First-principles data

Within DFT (PBE), a 2D form of Pb5Ge3Se8 is found to have an electron effective mass m* of 0.91 m_e.
A (001)-oriented surface of manganese tungstate (P2/c, no. 13) (7.5 Å film) was studied in DFT (PBE) (remark: doubtful: it includes the strain energy of another functional's geometry), where its surface energy γ equals 1.08 J/m^2.
In4Sn3Pb (I-42m, no. 121) was studied in DFT (LDA), where its mean density of states in a window of roughly ±0.4 eV centred on EF equals 0.548 states/eV per atom.
Within DFT (LDA), a slab model of the (10-11) surface of titanium monoxide (about 7 Å thick, with Se for the outermost O) is found to have a work function φ of 4.55 eV.
Within DFT (PBE), a Va_O⁰ center (site 3 of 3) in theta-alumina (30-atom cell, O-rich) (remark: doubtful: it includes the strain energy of another functional's geometry) is found to have an E_f of 6.59 eV.
Within HSE06@PBE, a (001)-oriented surface of magnesium tantalate (P4_2/mnm, no. 136) (9.2 Å film) is found to have an IP of 8.88 eV.
A neutral Ti vacancy in TiCo2NiSi5 (Imm2) (36-atom cell, from the pure elements) was studied in DFT (PBEsol), where its E_f equals 2.92 eV.
SnGeSi2O8 (P1, no. 1) was studied in DFT (PBEsol) (remark: doubtful: the cell and its end members may not have kept one structure), where its enthalpy of mixing ΔH_mix from the P21 end members SnSiO4 and GeSiO4 equals 10.76 meV/atom.
Within DFT (PBE), the (001) surface of MnSe (Fm-3m) (5.2 Å film) (remark: not the ground state) is found to have a work function φ of 4.38 eV.
An Al_Si center (3-fold site) in WRuSi (P31m, no. 157) (1 in 9) was studied in PET-OMat-S (machine-learned potential), where its substitution energy equals 0.98 eV.
An Ag_Re center in Re2C (P6_3/mmc, no. 194) (25% Ag) was studied in LAK, where its mean density of states in a window of roughly ±0.4 eV centred on EF equals 0.488 states/eV per atom.
Within DFT (PBE), a (110)-oriented surface of stishovite (silica) (8.9 Å film) is found to have a calculated Eg of 3.48 eV. As measured, bulk SiO2 (P42/mnm) has an optical gap of 8.75 eV (single crystal, 290 K, optical absorption threshold).
Within MACE-MPA-0+D3(BJ) (machine-learned potential), MnBi2Se2Te2 (R3m) is found to have a cell volume per atom of 28.2 Å^3/atom.
CsCl-type MgAg was studied in WC, where its mean density of states in a window of roughly ±0.4 eV centred on EF equals 0.285 states/eV per atom.
Within r²SCAN+D3(BJ), Hf2ZrS4Te2 (C2/m) is found to have an elastic Debye temperature θD of 203.6 K.
Cu2InAl3 (Fmm2, no. 42) was studied in DFT (PBE), where its cell volume per atom equals 16.3 Å^3/atom.